First-principles data

ZnAl₂Te₄ (P4̄2m, no. 111) / r2SCAN / shear modulus (Hill average): 23.04 GPa / Young's modulus (Hill average): 57.65 GPa / elastic constant C11: 58.55 GPa / elastic constant C12: 33.24 GPa / elastic constant C13: 26.64 GPa
Na₂CdGeSe₂Te₂ (Fmm2, no. 42) / r2SCAN / volume: 32 Å³ per atom
Pt₈Zr (I4/mmm, no. 139) / HSE06 / volume: 16 Å³ per atom
MnS₂ (R3̄m, no. 166) / rev-vdW-DF2 / volume: 17 Å³ per atom [lab value: MnS2 (Pa-3): volume 18.76 Å³/atom (diffraction)]
Fe2P-type Pd₂Si, -3% biaxial strain in the (11-20) plane / TM / density of states within about 0.2 eV of the Fermi level: 0.203 states/eV per atom
HfRh₆Sn (P4/mmm, no. 123) / vdW-DF2 / density of states within about 0.2 eV of the Fermi level: 0.786 states/eV per atom
beta-O (R3̄m, no. 166) / r2SCAN+D3(BJ) / density: 1.630 g/cm³ [lab value: density 1.495 g/cm³ (β, crystallographic)]
Sr₃Al₂O₆ (I4/mmm, no. 139), -2.4% biaxial strain in the (100) plane / PBEsol / volume: 12 Å³ per atom